First-principles data

MgZnO2 (P-4m2), -2.4% biaxial strain in the (110) plane, other dimensions held | HSE06@PBE | theoretical band gap 3.76 eV [lab value: Mg0.5Zn0.5O (alloy): band gap 4.5 eV (film, metastable solid solution)]
ruthenium oxide RuO4 (#15) | r2SCAN+rVV10 | theoretical band gap 2.57 eV
HfSnS2Se2 (P3m1), at 1 GPa | DFT (LDA) | theoretical band gap 0.41 eV
FeCoSi4 (Imma) | DFT-r2SCAN | theoretical band gap 0.00 eV
calcite CaCO3 (R-3c), at 4 GPa | PW91 | theoretical band gap 5.17 eV
strontium hafnium lead oxide Sr2HfPbO6 (#83) | HSE06@PBE | theoretical band gap 2.79 eV
tungsten nitride W2N (#162), biaxially strained by -1% in the (0001) plane | PW91 | theoretical band gap 0.00 eV
cesium copper molybdenum sulfide CsCuMoS4 (#216) | DFT-PBEsol | theoretical band gap 1.51 eV
Al4P3As (Cm), -1.2% uniaxial strain along [010] | revPBE | theoretical band gap 1.40 eV
ordered In0.5Ga1.5O3 (#8), biaxially strained by -1% in the (010) plane | B3LYP | theoretical band gap 3.77 eV [lab value: In0.5Ga1.5O3 (alloy, monoclinic beta-Ga2O3 type (dominant), C2/m): band gap 4.55 eV (film)]
InAl3P2As2 (#6), biaxially strained by +2.4% in the (001) plane | GW (G0W0@PBE) | theoretical band gap 1.79 eV
rhombohedral KNbO3 (#160), +1% [0001] uniaxial strain | GW (G0W0@PBE) | theoretical band gap 3.94 eV
iron tantalum sulfide FeTaS4 (#187), biaxially strained by -3% in the (0001) plane | PBE+D3(BJ) | theoretical band gap 0.00 eV
manganese iron germanide Mn3FeGe4 (#146), at p = 6 GPa | LAK | theoretical band gap 0.00 eV
potassium lithium sulfide K5LiS6 (#38) | HSE06@PBE | theoretical band gap 2.41 eV
tin oxide SnO2 (#61) | DFT-PBEsol | theoretical band gap 1.21 eV [lab value: SnO2 (rutile, P42/mnm): band gap 3.59 eV]
ordered AlAs0.5Sb0.5 (#160), biaxially strained by -1.5% in the (0001) plane | PBE+D3 | theoretical band gap 0.53 eV
Al4PSbAs2 (#82) | PBE+D3(BJ) | theoretical band gap 1.08 eV
HfSn3S8 (R-3m), +1% biaxial strain in the (0001) plane | PBE0@PBE | theoretical band gap 2.27 eV
barium calcium titanium oxide BaCaTi2O6 (#225) | DFT-PBEsol | theoretical band gap 1.85 eV
Zr-Al-Sn compound Zr4AlSn (#187) | DFT-PBEsol | theoretical band gap 0.00 eV
In2GaAlO6 (R3) | DFT-PBE | theoretical band gap 1.85 eV
Si-I, at p = 1.5 GPa | PBE0 | theoretical band gap 1.95 eV [lab value: Si (diamond structure, Fd-3m) at ambient pressure: band gap 1.1 eV (0 K)]
indium aluminum oxide InAlO3 (#155), biaxially strained by -1.5% in the (11-20) plane | HSE06@PBE | theoretical band gap 3.98 eV